Calculated properties

Calculations on LiMgFeO3 (space group Imm2) with DFT-LDA yield a magnetic moment of 0.00 μB per atom. Calculations on ordered W0.5Mo0.5Se0.25Te1.75 (space group Cm) (biaxial ε∥ = +1%, (100) plane) with r2SCAN+rVV10 yield a lattice parameter a of 28.79 Å, a lattice parameter b of 3.549 Å, a c-axis length of 6.150 Å, a crystallographic density Dx of 8.287 g/cm^3, an average distance from each atom to its closest neighbor of 2.686 Å and a smallest first-neighbour distance of tungsten of 2.567 Å. With SG4, we obtain for the Ti-Pt-Au compound TiPtAu7 (space group Imm2) (remark: doubtful: it relaxed to a cell whose proportions differ from the given one's by over 8%) a volume per atom of 16.5 Å³ per atom. With DFT (PBEsol), we obtain for the strontium zirconium titanium oxide Sr3ZrTi2O9 (space group P-3m1) (fixed Ba3ZrTi2O9 cell) an effective mass of electrons of 0.61 m_e. Calculations on Sr2SiO4 (space group I4/mmm) with DFT (PBEsol) yield a volume per atom of 11.9 Å³ per atom. With HSE06+D3(BJ), we obtain for Ga7AlTe3Se5 (space group P3m1) (+1.5% biaxial strain in the (0001) plane) a theoretical minimum vertical band gap of 1.022 eV. Calculations on ordered Cd0.75Hg0.25Te (space group Fmm2) (+0.75% [110] uniaxial strain) with evGW0@r2SCAN yield a theoretical minimum vertical band gap of 1.081 eV. In the lab, Cd0.75Hg0.25Te (alloy, F-43m) shows an optical gap of 1.03 eV (film, electrodeposited, annealed at 300 C, optical absorption). With DFT (PBEsol), we obtain for IrCoAl2 (space group P4/mmm) a volume per atom of 12.4 Å³ per atom. With vdW-DF-cx, we obtain for Au3PS4 (space group P-43m) a lowest ω_opt(Γ) (< 0 if imaginary) of -40.60 cm⁻¹. With r2SCAN meta-GGA, we obtain for the V-Fe-Co compound V3FeCo4 (space group I4/mmm) (at a pressure of 5 GPa) (remark: doubtful) a magnetic moment of 0.00 μB per atom. With r2SCAN+D4, we obtain for CdZn3O4 (space group R-3m) (+1% biaxial strain in the (0001) plane) a theoretical minimum vertical band gap of 0.881 eV. In experiments on CdZn3O4 (alloy, P63mc), the band gap is 2.46 eV (film, near-band-edge luminescence). With rev-vdW-DF2, we obtain for the zinc phosphide ZnP2 (space group R3m) a lowest ω_opt(Γ) (< 0 if imaginary) of 85.66 cm⁻¹. With RPA@r2SCAN, we obtain for the vanadium iridium silicide V5IrSi2 (space group P-4m2) a ΔEf of -0.56 eV atom⁻¹. With r2SCAN-L, we obtain for the Zr-Sc-Ru compound ZrScRu (space group Pmmm) a mean density of states in a window of roughly ±0.4 eV centred on EF of 0.831 states/eV per atom. With HSE06 hybrid DFT, we obtain for Al4BPAs4 (space group Imm2) a theoretical minimum vertical band gap of 1.412 eV. With MACE-MPA-0 (machine-learned potential), we obtain for VCu3 (space group Pmmn) a ΔEf of 0.16 eV atom⁻¹. With DFT (PBEsol), we obtain for the Cu-Pt-Al compound Cu2PtAl3 (space group P4/mmm) a volume per atom of 13.5 Å³ per atom. With HSE06 hybrid DFT, we obtain for β1-Ni3Si (biaxial ε∥ = -2%, (110) plane) a mean density of states in a window of roughly ±0.2 eV centred on EF of 0.309 states/eV per atom, an average electron speed at the Fermi level of 2.039 10⁵ m/s, an elastic strain energy of 11.60 meV atom⁻¹ and a mean in-plane stress (negative in compression) of -9.122 GPa. With PET-OMat-S (machine-learned potential), we obtain for MoB (space group I41/amd) (+3% uniaxial strain along [001]) a volume per atom of 10.5 Å³ per atom. As measured, unstrained MoB (I41/amd) has a volume of 10.23 Å³/atom (diffraction). Calculations on C8H8BrNTe2 (space group P21) with rVV10 yield a theoretical bandgap of 0.00 eV. With HSE06 hybrid DFT, we obtain for VPd3 (space group P63/mmc) (+1.5% biaxial strain in the (0001) plane) a mean density of states in a window of roughly ±0.2 eV centred on EF of 0.520 states/eV per atom, a spin polarisation in the vicinity of the Fermi level of 55.59 % and a maximum atom-resolved spin moment of 2.097 μ_B. With r2SCAN meta-GGA, we obtain for the Au-Rh compound AuRh7 (space group Fm-3m) (-1.2% [110] uniaxial strain) a mean density of states in a window of roughly ±0.2 eV centred on EF of 1.582 states/eV per atom, an elastic strain energy of 2.217 meV atom⁻¹ and a longitudinal stress in uniaxial tension (+) or compression (−) of -4.377 GPa. Calculations on the calcium zirconium lead oxide CaZrPb2O6 (space group F-43m) with SCAN yield a ΔEf of -2.22 eV atom⁻¹. Calculations on the nickel germanide NiGe2 (space group C2/m) with DFT (PBEsol) yield a volume per atom of 14.8 Å³ per atom. Calculations on CSe2 (space group P42/mnm) with rVV10 yield a lowest ω_opt(Γ) (< 0 if imaginary) of 29.03 cm⁻¹. Calculations on LaCuCdAs2 (space group P3m1) with DFT-LDA yield a ΔEf of -0.65 eV atom⁻¹. Calculations on Zr3Rh2PdAlIn2 (space group Amm2) (biaxial ε∥ = +1%, (001) plane) with r2SCAN meta-GGA yield a volume per atom of 18.7 Å³ per atom. Calculations on the Ir-Co-Ni-Al compound Ir2CoNiAl4 (space group P4/mmm) with r2SCAN meta-GGA yield a mean density of states in a window of roughly ±0.2 eV centred on EF of 0.376 states/eV per atom. With r2SCAN meta-GGA, we obtain for ZnSiO3 (space group R-3c) a ΔEf of -2.30 eV atom⁻¹. Measurements on ZnSiO3 (phase not stated) find a formation enthalpy of -294.6 kcal/mol, or -2.555 eV/atom (298 K). Calculations on the Ni-Ag-Sn compound Ni2AgSn4 (space group R-3m) with r2SCAN meta-GGA yield a mean density of states in a window of roughly ±0.2 eV centred on EF of 0.332 states/eV per atom. With optB88-vdW, we obtain for the vanadium titanium tantalum germanide VTiTaGe3 (space group Imm2) (at a pressure of 5 GPa) a mean density of states in a window of roughly ±0.2 eV centred on EF of 0.820 states/eV per atom. Calculations on the lanthanum tin bromide La2SnBr2 (space group P-3m1) with vdW-DF-C09 yield a Voigt–Reuss–Hill shear modulus of 13.48 GPa, a Hill-averaged Young's modulus of 35.37 GPa, a C11 of 68.63 GPa, a C12 of 34.45 GPa, a C13 of 32.88 GPa and a C33 of 26.06 GPa.